DFT results

Within vdW-DF-cx, NbN (niobium nitride) (Fm-3m) is found to have an average DOS within approximately ±0.2 eV of the Fermi level of 0.490 states/eV per atom.

Within PET-MAD-S 1.6 (machine-learned potential), Sr3GeSe4 (Pm-3m) is found to have a cell volume per atom of 29.1 A^3/atom.

Within r²SCAN, marcasite-type ruthenium diarsenide is found to have a calculated bandgap energy of 0.58 eV. In the lab, it shows a band gap of 0.69 eV (powder, temperature-dependent resistivity).

Within AM05, half-Heusler MnPtSb (remark: without LO-TO splitting) is found to have an ω_max(Γ) of 181 1/cm.

CdPbSeTe (P3m1) was studied in MACE-MPA-0+D3(BJ) (machine-learned potential), where its cell volume per atom equals 37.5 A^3/atom.

Within GGA-PBEsol, LiO (lithium peroxide) (P-62m) is found to have a cell volume per atom of 8.1 A^3/atom. Experiment gives LiO (P63/mmc) a volume of 8.47 Å³/atom (diffraction).

Within MACE-MPA-0+D3(BJ) (machine-learned potential), AuP2SbSe6 (C2) is found to have a cell volume per atom of 25.6 A^3/atom.

Within r²SCAN, Al2SeS (Pmn21) (remark: doubtful) is found to have a conduction-band effective mass of 1.21 m_e.

Within PET-MAD-S 1.6 (machine-learned potential), K2TaNbO6 (P4/mmm) (+0.5% biaxial strain in the (110) plane) is found to have an energy relative to the unstrained structure of 0.681 meV/atom and an average in-plane normal stress (+ tensile, − compressive) of 1.699 GPa.

Within r²SCAN, Ta2W3C2N3 (P3m1) (+1% equibiaxial strain in (0001)) is found to have a calculated bandgap energy of 0.00 eV.

AlBiO4 (P3_121) was studied in HSE06@PBE, where its calculated lowest direct band-gap energy E_dir equals 2.843 eV.

AgBiO2 (Pmc21) (+2% biaxial strain in the (001) plane) was studied in RPBE, where its calculated lowest direct band-gap energy E_dir equals 0.958 eV.

Within LDA, W3ReSe8 (P-6m2) (remark: doubtful: it includes the strain energy of another functional's geometry) is found to have an E_form of -0.48 eV/atom.

Within PET-OMat-S (machine-learned potential), GaAl2Sb2As (P3m1) is found to have an isotropic shear modulus μ (Hill approximation) of 31.33 GPa, a Young's modulus (Voigt–Reuss–Hill average) of 78.18 GPa, a C11 of 97.81 GPa, a C12 of 30.92 GPa, a C13 of 24.94 GPa and a C33 of 107.8 GPa.

Within GGA-PBEsol, CaYPS (P4/mmm) (-2.4% biaxial strain parallel to (100), zero out-of-plane strain) is found to have a ⟨dNN⟩ of 2.753 Å, a shortest Y–X distance (X in the first shell) of 2.753 Å and a d_max from Y to its first coordination shell of 2.769 Å.

Within r²SCAN, WMoN2 (Cc) (-3% biaxial strain in the (001) plane, other dimensions held) is found to have a ⟨dNN⟩ of 2.125 Å, a shortest N–X distance (X in the first shell) of 2.116 Å and a d_max from N to its first coordination shell of 2.197 Å.

AuAg3In2 (P-6m2) was studied in GGA-PBEsol, where its average DOS within approximately ±0.2 eV of the Fermi level equals 0.228 states/eV per atom.

Within PET-OMat-S (machine-learned potential), TaNbCo3Ga (P-6m2) (remark: without LO-TO splitting) is found to have an ω_max(Γ) of 361 1/cm.

wurtzite indium nitride (P6_3mc) (under +2.4% shear between [0001] and [1-100]) was studied in GGA-PBEsol (remark: without LO-TO splitting), where its ω_max(Γ) equals 560 1/cm. As measured, InN (F-43m) has a highest zone-centre phonon of 457 cm⁻¹ (film, Raman scattering).

Within PBE+D3(BJ), PtAs2 (platinum diarsenide) (P-3m1) (initial symmetry P31m) is found to have an E_form of -0.20 eV/atom. In experiments on PtAs2 (Pa-3), the formation enthalpy is -175.7 kJ/mol (powder, 298 K, torsion effusion decomposition pressures).

Within PET-OMAD-S (machine-learned potential), Hf2CN (R-3m) is found to have an E_form of -1.56 eV/atom.

Within MACE-MPA-0 (machine-learned potential), Cd2MgN2 (I4/mmm) is found to have an isotropic shear modulus μ (Hill approximation) of 22.60 GPa, a Young's modulus (Voigt–Reuss–Hill average) of 62.85 GPa, a C11 of 158.1 GPa, a C12 of 76.68 GPa, a C13 of 55.71 GPa and a C33 of 167.7 GPa.

NaBiS2 (sodium bismuth sulfide) (R-3m) was studied in HSE06+D3(BJ), where its calculated lowest direct band-gap energy E_dir equals 2.261 eV. Measurements on NaBiS2 (alloy, Fm-3m) find a band gap of 1.4 eV (nanostructure, optical absorption).

Within GGA-PBEsol, Ge3Si3N8 (P-6) is found to have a unit cell dimension a of 7.833 Å, a lattice parameter c of 2.994 Å, a calculated density of 4.323 g/cm3, a ⟨dNN⟩ of 1.766 Å, a shortest N–X distance (X in the first shell) of 1.736 Å and a d_max from N to its first coordination shell of 1.855 Å.

Al4P2BiSb (Pmm2) was studied in GGA-PBE, where its E_form equals -0.27 eV/atom.

Within PET-OMAD-S+D3(BJ) (machine-learned potential), ZnHgSSe (R3m) (-1% biaxial strain in the (0001) plane) is found to have an energy relative to the unstrained structure of 1.498 meV/atom and an average in-plane normal stress (+ tensile, − compressive) of -1.056 GPa.

Within PET-OMAD-S (machine-learned potential), CsPbBr3 (cesium lead bromide) (Amm2) is found to have an E − E(Pnma) of 6.99 meV/atom.

IrPtSi2 (P2_1/m) (+0.75% equibiaxial strain in (001)) was studied in PET-OMAD-S (machine-learned potential), where its energy relative to the unstrained structure equals 1.768 meV/atom and its average in-plane normal stress (+ tensile, − compressive) equals 2.497 GPa.

NbOSe (Cmmm) was studied in SevenNet-0 (machine-learned potential) (remark: without LO-TO splitting), where its ω_max(Γ) equals 466 1/cm.

Within PET-OMat-S (machine-learned potential), CdFeOS (R3m) (-1% uniaxial strain along [0001]) (remark: doubtful: it relaxed to a cell whose proportions differ from the given one's by over 8%) is found to have an energy relative to the unstrained structure of 0.615 meV/atom and a σ (uniaxial, tension positive) of -1.217 GPa.

Within GGA-PBE, L12 TiPt3 (constrained to the TiAl3 lattice) is found to have a calculated bandgap energy of 0.00 eV.

Pb3HfTi2Se9 (Cmmm) was studied in rSCAN, where its average DOS within approximately ±0.4 eV of the Fermi level equals 0.257 states/eV per atom.